First-principles data

HSE06 gives monoclinic As3BGa2InP [Cm, No. 8] a calculated band gap of 0.7 eV.

HSEsol gives monoclinic AsIn4NSb2 [Pm, No. 6] a calculated band gap of 0.0 eV.

MACE-MPA-0 (machine-learned potential) gives monoclinic Au2BiIn [Pm, No. 6] (at 2 GPa) (remark: doubtful: it relaxed to a cell whose proportions differ from the given one's by over 8%) a mean atomic volume of 23 Å3/atom.

optB88-vdW gives cubic Cd6HfO8 [Fm-3m, No. 225] a formation energy of -1.7 eV atom⁻¹.

PBEsol gives rhombohedral Ca2IrPt3 [R-3m, No. 166] an electronic density of states near the Fermi level (within about 0.2 eV) of 0.418 states/eV per atom, a Hill-averaged shear modulus GH of 77.93 GPa, an E_VRH of 201.4 GPa, an elastic constant C11 of 268.5 GPa, an elastic constant C12 of 105.3 GPa and an elastic constant C13 of 103.2 GPa.

mBEEF gives tetragonal F6KTa [P42/mcm, No. 132] a formation energy of -3.4 eV atom⁻¹.

r2SCAN gives cubic AsRuTa [F-43m, No. 216] (+3% (111) biaxial strain, out-of-plane dimension fixed) an average nearest-neighbor distance of 2.590 Å, a shortest Ta–neighbor distance in the first coordination shell of 2.586 Å and a distance from Ta to its farthest first-shell neighbor of 2.636 Å.

rVV10 gives tetragonal Al2In3P5 [I-4m2, No. 119] (+2% (001) biaxial strain, out-of-plane dimension fixed) a strain energy of 8.646 meV atom⁻¹ and a mean in-plane stress (negative in compression) of 2.756 GPa.

PET-OMat-S (machine-learned potential) predicts that orthorhombic NbSi2Ta3 [Fmm2, No. 42] has a Hill-averaged shear modulus GH of 108.6 GPa, an E_VRH of 278.0 GPa, a polycrystalline Poisson's ratio ν (Hill average) of 0.280, an isotropic aggregate VP of 5.499 km/s, a polycrystalline transverse sound velocity of 3.040 km/s and an elastic-constant Debye temperature TD of 397.8 K.

PBEsol predicts that orthorhombic Al3PtRhRu [Amm2, No. 38] has an electronic density of states near the Fermi level (within about 0.2 eV) of 0.391 states/eV per atom, a Hill-averaged shear modulus GH of 89.99 GPa, an E_VRH of 231.4 GPa, an unscreened plasma energy averaged over polarisation directions of 3.444 eV, a mean ρ0 × λ over crystal directions of 18.79 10⁻¹⁶ Ω m² and a polycrystalline Poisson's ratio ν (Hill average) of 0.286.

GW (G₀W₀@r²SCAN) predicts that Al6PAs5 [P-4m2] (at 3 GPa) has a calculated band gap of 2.1 eV.

SevenNet-l3i5 (machine-learned potential) predicts that monoclinic AgAlCsF6 [C2, No. 5] (remark: doubtful) has a mean atomic volume of 19 Å3/atom. Experiment gives AgAlCsF6 (Pnma) a volume of 15.37 Å³/atom (diffraction).

LDA predicts that monoclinic Ga2In2S3Se [Cm, No. 8] has a me* of 0.14 m0.

LDA gives tetragonal As2Mg [I4122, No. 98] a formation energy of -0.3 eV atom⁻¹.

TM gives hexagonal close-packed Zr a mean atomic volume of 23 Å3/atom. As measured, it has a volume of 23.28 Å³/atom (diffraction).

LDA gives rhombohedral I2KTl [R3m, No. 160] a me* of 0.31 m0.

r²SCAN+rVV10 predicts that trigonal AgCaCu2Zn2 [P-3m1, No. 164] has an electronic density of states near the Fermi level (within about 0.2 eV) of 0.366 states/eV per atom.

r2SCAN predicts that tetragonal AsB2P [P-4m2, No. 115] (biaxial ε∥ = -0.75%, (100) plane) has a strain energy of 1.838 meV atom⁻¹ and a mean in-plane stress (negative in compression) of -3.145 GPa.

optPBE-vdW gives monoclinic Cl3H3S3TiZr2 [Cm, No. 8] a mean atomic volume of 17 Å3/atom.

HSE06+BSE gives rhombohedral Br6Rb3Y [R-3, No. 148] (at the lattice parameters of Rb3ScBr6) a binding energy of the lowest Q = 0 exciton of 1.615 eV, an energy of the first bright exciton of 4.263 eV and a 589 nm refractive index with excitonic contributions included of 1.882.

GLLB-SC predicts that alpha-AgGaO2 (strained +4.5% in shear between [11-20] and [0001]) has a calculated minimum direct energy gap of 2.830 eV. As measured, unstrained AgGaO2 (Pna21) has a band gap of 2.2 eV (powder).

HSE06+D3(BJ) gives trigonal Pt4S5Se3 [P3m1, No. 156] (remark: doubtful: it relaxed to a cell whose proportions differ from the given one's by over 8%) a calculated band gap of 0.1 eV.

r2SCAN predicts that orthorhombic MoTa3 [Immm, No. 71] has a mean atomic volume of 17 Å3/atom.

PET-OMat-S (machine-learned potential) gives L12 GeNi3 (+0.8% uniaxial strain parallel to [111]) a mean atomic volume of 11 Å3/atom.